Calculated properties

r2SCAN meta-GGA predicts that Pb2CdS3 (Immm) has a hole mass (harmonic mean over directions) of 0.299 m_e.
r2SCAN+D3(BJ) predicts that C$_2$H$_8$ClNOGe (P$\bar{1}$, No. 2) (remark: doubtful) has a hole mass (harmonic mean over directions) of 4.714 m_e.
OFR2 gives Ti3HfCN3 (P4/mmm) (+4.5% uniaxial strain along [110], other dimensions held) a density of states within about 0.2 eV of the Fermi level of 0.414 states/eV per atom.
r2SCAN meta-GGA gives Sr$_2$RuAlO$_6$ (Fm$\bar{3}$m, No. 225) (-1% biaxial strain in the (001) plane) (remark: not the ground state) a volume of 11.3 Å³/atom.
DFT-LDA gives CaAgAs (I4$_1$md, No. 109) a volume of 21.9 Å³/atom. Experiment gives CaAgAs (P-62m) a volume of 21.32 Å³/atom (diffraction).
TM predicts that Mg$_6$MnAs$_2$ (P$\bar{6}$2m, No. 189) (-1.5% uniaxial strain along [0001]) has a net moment of 0.42 μB/atom.
r2SCAN meta-GGA gives θ-tantalum nitride (P$\bar{6}$m2, No. 187) a volume of 10.8 Å³/atom. In experiments on TaN (P-6m2), the volume is 10.78 Å³/atom (diffraction).
GGA-PBEsol predicts that Nb2Co (P-3m1) (-1% biaxial strain in the (0001) plane) has an energy relative to the unstrained cell of 2.873 meV/atom and a mean in-plane stress, positive in tension of -2.797 GPa.
PET-OMat-S (machine-learned potential) gives Sr2MnO3 (C2/c) (remark: not the ground state; without LO-TO splitting) a top optical phonon of 571 cm-1.
GGA-PBEsol predicts that Ti$_4$PbSiC$_2$ (P$\bar{6}$m2, No. 187) (remark: without LO-TO splitting) has a top optical phonon of 630 cm-1.
DFT-LDA gives Ni$_3$In (P6$_3$/mmc, No. 194) (remark: doubtful: it includes the strain energy of another functional's geometry) an energy of formation of -0.04 eV/atom. As measured, it has a formation enthalpy of -47.1 kJ/mol (at 298 K).
optB88-vdW predicts that AuAsSe (P2$_1$/m, No. 11) (at 6 GPa) has a calculated band gap of 0.00 eV.
r2SCAN meta-GGA gives Sr2V3O8 (C2/m) a net moment of 0.23 μB/atom.
PET-OMat-S (machine-learned potential) gives cesium iodate (R3m, No. 160) (-0.8% biaxial strain in the (0001) plane) an energy relative to the unstrained cell of 0.412 meV/atom and a mean in-plane stress, positive in tension of -0.380 GPa.
SevenNet-0 (machine-learned potential) predicts that Mn$_5$Co (Amm2, No. 38) has a bulk modulus of 225 GPa.
LAK predicts that tetragonal chromium monoboride (at 10 GPa) has a density of states within about 0.2 eV of the Fermi level of 0.462 states/eV per atom.